{"compound": "LiAlTiO4", "space_group": "P4322, No. 95", "method": "the RPA on the bulk modulus (on r2SCAN's orbitals)", "RPA bulk modulus [GPa]": 151}
{"compound": "Sc6Se5", "space_group": "C2/m, No. 12", "method": "the RPA on the bulk modulus (on r2SCAN's orbitals)", "RPA bulk modulus [GPa]": 78.4}
{"compound": "Ra2NF", "space_group": "R-3m, No. 166", "method": "the RPA on the bulk modulus (on r2SCAN's orbitals)", "RPA bulk modulus [GPa]": 46.4}
{"compound": "α-gallium sesquioxide", "space_group": "R-3c, No. 167", "method": "the RPA on the bulk modulus (on r2SCAN's orbitals)", "RPA bulk modulus [GPa]": 234.1, "experiment": "bulk modulus = 220 GPa (powder, synchrotron X-ray diffraction in a diamond-anvil cell)"}